Calculated properties

According to r2SCAN, the Sr-Ca-In-Bi compound Sr2CaIn3Bi6 (C2/m, no. 12) has an a-axis length of 12.12 Å, a b of 7.055 Å, a c of 8.694 Å, a density of 8.103 g/cm³, a mean nearest-neighbour distance of 3.389 Å and an angle β between the conventional lattice vectors a and c of 91.33 degrees.

At the LDA level, Al5As2Sb3 (Imm2, no. 44) (remark: doubtful: it includes the strain energy of another functional's geometry) shows a ΔHf of -0.25 eV/atom.

At the PBEsol level, the lanthanum magnesium germanide LaMg4Ge3 (P4/mmm, no. 123) (remark: without LO-TO splitting) shows a highest optical phonon frequency at Γ of 300 cm-1.

At the PBEsol level, CaF2-type cobalt disilicide shows a bulk modulus B0 of 196 GPa. In experiments on CoSi2 (Fm-3m), the bulk modulus is 158 GPa (298 K, 660 A film on Si(100), from fitted C11 and C12, Brillouin scattering).

According to PBEsol, Ru2CuAl3 (Cmmm) has an atomic volume of 13.0 Å³ per atom.

According to BLYP, the Au-Ag-Zn compound Au3AgZn4 (R-3m, no. 166) (+3.38% shear, axes [0001] and [11-20]) has a N(E) within ~0.2 eV of EF of 0.239 states/eV per atom.

According to PBEsol+SOC, the Zr-Sn compound Zr3Sn (Pm-3m, no. 221) has an atomic volume of 21.5 Å³ per atom. As measured, Zr3Sn (Pm-3n) has a volume of 22.31 Å³/atom (diffraction).

At the r2SCAN level, Si2SeS3 (C2, no. 5) shows an atomic volume of 23.3 Å³ per atom.

According to PBEsol, the cesium rubidium calcium chloride CsRbCaCl4 (I4mm, no. 107) (-2.4% isotropic strain within the (001) plane) (remark: without LO-TO splitting) has a highest optical phonon frequency at Γ of 337 cm-1.

At the PBE0 level, Ca4SSe2Te (P-4m2, no. 115) shows a calculated smallest direct gap of 4.369 eV.

According to AM05, NaH3N3C3O3Cl (R3m) has a mean electronic dielectric constant ε∞ of 2.346, a n_avg (long-wavelength limit, mean over directions) of 1.532 and a ne − no of -0.242.

According to HSE06, the Ti-Nb-Mn compound TiNb2Mn (Immm, no. 71) has a N(E) within ~0.2 eV of EF of 0.533 states/eV per atom and a ⟨vF⟩ of 4.912 10⁵ m/s.

According to PBEsol, TaRhFe (P63/mmc) has a ΔHf of -0.29 eV/atom.

According to r2SCAN+D3(BJ), the tantalum vanadium molybdenum sulfide TaVMoS6 (P3m1, no. 156) (remark: doubtful) has a C44 of 14.42 GPa and a Poisson's ratio νH in the Hill approximation of 0.235.

According to PET-MAD-S 1.6+D3(BJ) (machine-learned potential), B2NP (Pmc21, no. 26) has a shear modulus (VRH average) of 204.8 GPa, an E_Hill of 472.0 GPa, a Poisson's ratio νH in the Hill approximation of 0.152, an empirically predicted hardness HV of 30.92 GPa, a speed of sound (longitudinal, polycrystalline) of 12.47 km s⁻¹ and a transverse acoustic velocity vT in polycrystalline form of 7.985 km s⁻¹.

According to PBEsol+DMFT, the Zr-Nb compound ZrNb (Imma, no. 74) has a largest long-lived d-shell local moment in the paramagnetic state of 0.184 μB, a largest equal-time local magnetic moment of any d shell of 1.773 μB and an effective mass enhancement of 1.076.

At the HSE06 level, silver tungsten sulfide (Ag2WS4) (I-42m, no. 121) shows a calculated band-gap energy of 1.96 eV.

At the r2SCAN level, the barium hafnium tin oxide Ba3Hf2SnO9 (P-3m1, no. 164) (remark: doubtful) shows a hole effective mass mh* harmonically averaged over directions of 1.227 m_e.

According to PBEsol, the barium strontium iron phosphide BaSrFe4P4 (Cmmm, no. 65) has a density of 5.717 g/cm³, a mean nearest-neighbour distance of 2.389 Å, an a-axis length of 5.341 Å, a b of 11.65 Å, a c of 5.341 Å and a mean interatomic distance between barium and its 22 nearest neighbouring atoms of 3.490 Å.

According to MACE-MPA-0 (machine-learned potential), the Ti-W-Ru compound Ti4WRu3 (P4/mmm, no. 123) has a C44 of 79.23 GPa, a Poisson's ratio νH in the Hill approximation of 0.304, a speed of sound (longitudinal, polycrystalline) of 5.950 km s⁻¹, a transverse acoustic velocity vT in polycrystalline form of 3.157 km s⁻¹ and a ΘD (elastic) of 426.6 K.

According to LAK, CaMgZnAl (F-43m) (at 4.5 GPa) has an atomic volume of 19.8 Å³ per atom.

At the N12 level, the Sc-Ir-Ga-Al compound Sc3IrGa2Al3 (P-62m, no. 189) shows a N(E) within ~0.2 eV of EF of 0.376 states/eV per atom.

At the r2SCAN level, CaC2N2Se2 (C2/c) (+3.6% uniaxial strain along [010]) (remark: without LO-TO splitting) shows a highest optical phonon frequency at Γ of 2071 cm-1.

At the LDA level, Sr3InO (Pm-3m) shows a N(E) within ~0.2 eV of EF of 0.997 states/eV per atom, a shear modulus (VRH average) of 22.00 GPa, an E_Hill of 57.26 GPa, a C11 of 62.98 GPa, a C12 of 40.61 GPa and a C44 of 34.51 GPa.